Calculated properties

compound  symmetry  case  functional  remark  result  measured
monoclinic Pt₃NiGe₂Si₂  Pm, no. 6  +2% biaxial strain in the (100) plane  PET-OMat-S (machine-learned potential)  -  volume 15.7 Å³/atom  -
PdNi5Al6  C2/m  +1.5% biaxial strain in the (010) plane, other dimensions held  SevenNet-l3i5 (machine-learned potential)  -  energy relative to the unstrained cell 5.513 meV/atom; mean in-plane stress, positive in tension 4.571 GPa  -
NiS  P42/mmc  on the lattice of PtS  DFT-LDA  doubtful  density of states within about 0.2 eV of the Fermi level 0.549 states/eV per atom  -
InGa2PSb2  Imm2  +2.4% uniaxial strain along [100], other dimensions held  DFT (PBE)  -  calculated band gap 0.00 eV  -
Y2O2Se  P-3m1  +2% uniaxial strain along [0001], other dimensions held  DFT (PBE)  -  mean distance to the nearest neighbour 2.438 Å; shortest distance from O to its first shell of neighbours 2.294 Å; longest distance from O to its first shell of neighbours 2.318 Å  -
trigonal GeBi₄Te₇  P3̄m1, no. 164  -0.75% uniaxial strain along [1-100]  rVV10  -  calculated band gap 0.40 eV  unstrained GeBi4Te7 (P-3m1): band gap = 0.22 eV (0 K)
tetragonal ordered CsSnCl₁.₅Br₁.₅  P4̄m2, no. 115  -  DFT (PBE)  -  hole mass (harmonic mean over directions) 0.091 m_e  -
Al₅InTe₃Se₃  -  freestanding sheet, +1% biaxial strain in its plane  DFT (PBEsol)  doubtful  electron affinity 3.74 eV  -
tetragonal yttrium scandium aluminum nitride (YSc₄AlN₆)  P4mm, no. 99  -2% biaxial strain in the (001) plane  vdW-DF-C09  doubtful: the average over energy may be far from the value at the Fermi level itself, and can even change the other way  density of states within about 0.4 eV of the Fermi level 0.032 states/eV per atom  -
h-MgO  -  -  GW (G₀W₀@LDA)  -  calculated band gap 5.81 eV  MgO (phase not stated): band gap = 7.8 eV (bulk value, approximate)
trigonal indium gallium aluminum nitride (In₂GaAl₃N₆)  P31m, no. 157  +2.4% uniaxial strain along [0001]  HSE06@PBE  -  calculated band gap 2.31 eV  -
Zr2Ni  I4/mcm  at 6 GPa  DFT (PBEsol)  -  volume 17.0 Å³/atom  Zr2Ni (I4/mcm) at ambient pressure: volume = 18.32 Å³/atom (diffraction)
monoclinic sodium vanadium aluminum oxide (Na₂VAlO₄)  C2/m, no. 12  spins alternating (001) planes  DFT (PBE)  -  largest spin moment on one atom 1.480 μB; energy relative to the ferromagnetic start -4.75 meV per V atom  -
tetragonal LaCuOSe  P4/nmm, no. 129  +3% biaxial strain in the (001) plane, other dimensions held  DFT (PBEsol)  -  static dielectric constant 27.0  -
orthorhombic NbMo intermetallic  Cmmm, no. 65  -  DFT (PBE)  -  density of states within about 0.2 eV of the Fermi level 0.636 states/eV per atom; mean Fermi velocity 7.539 10⁵ m/s  -
triclinic Cs₄NiGe₂O₇  P1̄, no. 2  -  PBE+U  -  net magnetic moment 0.00 μB/atom  -
tetragonal magnesium iron oxide (MgFe₂O₄)  I4₁/amd, no. 141  -2.4% uniaxial strain along [100], other dimensions held  DFT (PBEsol)  -  largest spin moment on one atom 3.676 μB; uniaxial stress, positive in tension -5.561 GPa  MgFe2O4 (spinel, Fd-3m): ordered moment = 2.48 μB (for Fe, Fe3+ on octahedral B site, 14 mol% Mg on A sites, neutron diffraction)
cubic gallium carbide (Ga₄C)  Pm3̄m, no. 221  -  r2SCAN meta-GGA  -  density 6.054 g/cm³; mean distance to the nearest neighbour 2.331 Å; lattice constant a 4.305 Å; shortest distance from Ga to another atom 2.153 Å  -
cubic CaCNi₃  Pm3̄m, no. 221  -  DFT (PBE)  -  bulk modulus 145 GPa  -
Co6PdGaN2  P4/mmm  +4.5% shear strain between [110] and [001]  DFT (PBEsol)  -  net magnetic moment 0.66 μB/atom  -
orthorhombic ordered Na₀.₅Li₀.₅TaO₃  Cmmm, no. 65  -  MACE-MPA-0 (machine-learned potential)  -  bulk modulus 144 GPa  -
trigonal lithium silver manganese fluoride (Li₃AgMn₂F₁₂)  P3̄, no. 147  -  PBE+U  -  net magnetic moment 0.33 μB/atom  -
monoclinic Pt₃CoGeSi₃  Pm, no. 6  -  PET-OMat-S (machine-learned potential)  without LO-TO splitting  highest zone-center phonon frequency 429 cm-1  -
tetragonal tin hafnium oxide (SnHfO₄)  P4̄2₁m, no. 113  -  GLLB-SC  -  calculated smallest direct gap 4.740 eV  -
tetragonal Ni₉Pt₂Co intermetallic  P4/mmm, no. 123  -  DFT (PBEsol)  doubtful: it includes the strain energy of another functional's geometry  formation energy -0.02 eV/atom  -
trigonal RhCo intermetallic  P3̄m1, no. 164  -  DFT (PBEsol)  -  calculated band gap 0.00 eV  -
hexagonal PtSn intermetallic  P6₃/mmc, no. 194  on the lattice of AuSn  DFT (PBEsol)  -  resistivity times mean free path, ρλ (in the basal plane) 8.869 10⁻¹⁶ Ω m²; resistivity times mean free path, ρλ (along c) 18.50 10⁻¹⁶ Ω m²  -
trigonal magnesium cadmium zinc oxide (Mg₂CdZn₃O₆)  P3m1, no. 156  -  DFT (PBEsol)  -  lattice constant a 3.296 Å; lattice constant c 15.98 Å; density 5.004 g/cm³; mean distance to the nearest neighbour 1.988 Å  -
hexagonal magnesium telluride (MgTe)  P6₃mc, no. 186  +3% uniaxial strain along [11-20], other dimensions held  r²SCAN+D3(BJ)  -  calculated band gap 2.99 eV  unstrained MgTe (phase not stated): band gap = 3.49 eV
wurtzite GaP  P6₃mc, no. 186  -  DFT (PBE)  -  volume 20.8 Å³/atom  GaP (F-43m): volume = 20.24 Å³/atom (diffraction)
monoclinic ordered WGe₀.₅Si₁.₅  P2/m, no. 10  +3.38% shear strain between [001] and [010]  DFT (PBEsol)  -  density of states within about 0.4 eV of the Fermi level 0.169 states/eV per atom; energy relative to the unstrained cell 7.892 meV/atom; shear stress 5.383 GPa  -
trigonal GaB₃N₂P₂  P3m1, no. 156  -  PET-OMat-S (machine-learned potential)  doubtful: it includes the strain energy of another functional's geometry  formation energy -0.20 eV/atom  -